| Compound | Symmetry | System | Functional | Remark | Volume per atom [Å3/atom] | experimental value |
|---|---|---|---|---|---|---|
| MoHfLi2O6 | R3, No. 146 | - | AM05 | - | 11.3 | - |
| Li2NbBiO6 | R3 | - | DFT (PBEsol) | - | 11.8 | - |
| CoCu2Al3 | Fmm2 | at 10 GPa | SCAN | - | 12.2 | - |
| Ti2LaKO6 | Amm2, No. 38 | -2% (001) biaxial strain | vdW-DF-C09 | - | 11.5 | - |
| CoFeLa2O6 | P-1, No. 2 | +3% strain applied along the [100] axis | DFT (PBEsol) | - | 11.3 | - |
| SnGe4Si | P3m1 | - | r2SCAN meta-GGA | - | 24.2 | - |
| W2CuPt | Pmm2 | - | r2SCAN meta-GGA | - | 14.7 | - |
| NaCl-type GdS | - | - | MACE-MPA-0 (machine-learned potential) | - | 22.2 | - |
| AlLi2 | Cmcm, No. 63 | - | DFT-LDA | - | 15.6 | - |
| ZrHf2Se4Te2 | C2/m, No. 12 | +4.5% (100) biaxial strain | PBE+D3(BJ) | - | 27.8 | - |
| GaSr6N5 | P63/mcm, No. 193 | - | SevenNet-l3i5+D3(BJ) (machine-learned potential) | - | 20.6 | volume 20.85 Å³/atom (173 K, diffraction) |
| VWNb2O8 | C2/m, No. 12 | +0.8% (100) biaxial strain | MACE-MPA-0 (machine-learned potential) | not the ground state; doubtful: it relaxed to a cell whose proportions differ from the given one's by over 8% | 12.2 | - |
| NbO2 | I41/amd, No. 141 | pressurized to 6 GPa | r2SCAN meta-GGA | - | 11.5 | NbO2 (I41/a) at ambient pressure: volume 11.59 Å³/atom (diffraction) |
| Al8P5As2Sb | R3m | - | vdW-DF-C09 | - | 22.4 | - |
| TaBiBa2O6 | P4/mmm, No. 123 | - | DFT (PBE) | - | 16.2 | - |
| BiTl2SbSe4 | C2/m, No. 12 | +2% (010) biaxial strain | CHGNet 0.3.0 (machine-learned potential) | - | 30.7 | - |
| Sr2ZrTiO6 | P4mm | - | SevenNet-l3i5 (machine-learned potential) | - | 13.7 | - |
| ordered Ba0.5Ca0.5F2 | R-3m, No. 166 | +1.5% (11-20) biaxial strain | MACE-MPA-0 (machine-learned potential) | - | 17.6 | - |
| Nb2ZrHfO8 | Pm, No. 6 | - | DFT (PBE) | - | 11.3 | - |
| ordered GaTe0.5Se0.5 | P-6m2, No. 187 | P-6m2 chemical order, 35% hetero-pairs | PET-MAD-S 1.6+D3(BJ) (machine-learned potential) | - | 27.3 | - |
| ordered Mg0.75Zn0.25F2 | Cmmm, No. 65 | - | DFT (PBEsol) | - | 11.1 | - |
| Cr2SbBr2I | Pmm2 | - | DFT-LDA | - | 25.1 | - |
| Al2GaScN4 | P3m1, No. 156 | - | DFT (PBEsol) | - | 11.6 | - |
| Al2BP3 | C222, No. 21 | - | DFT (PBEsol) | - | 17.1 | - |
| ordered Cd0.5Zn0.5S | R3m, No. 160 | -2% (0001) biaxial strain | PET-OMAD-S (machine-learned potential) | - | 21.3 | - |
| SnSiS4 | C2 | - | MACE-MPA-0 (machine-learned potential) | - | 28.3 | - |
| Zn3S2Se | P3m1, No. 156 | -1.2% (11-20) biaxial strain | Stillinger-Weber (force field) | - | 20.6 | - |
| Ni3PdGe4 | P21/m, No. 11 | - | DFT (PBE) | - | 14.5 | - |
| TiSiC2 | P3m1, No. 156 | +3.6% (0001) biaxial strain | PET-OMAD-S+D3(BJ) (machine-learned potential) | - | 11.9 | - |
| LuLaO3 | P3m1, No. 156 | - | SevenNet-l3i5+D3(BJ) (machine-learned potential) | - | 14.4 | - |
| ZrHfSn2O6 | P4/mmm, No. 123 | - | DFT (PBEsol) | - | 13.9 | - |
| FeB-type TiSi | Pnma, No. 62 | - | DFT (PBEsol) | - | 14.5 | - |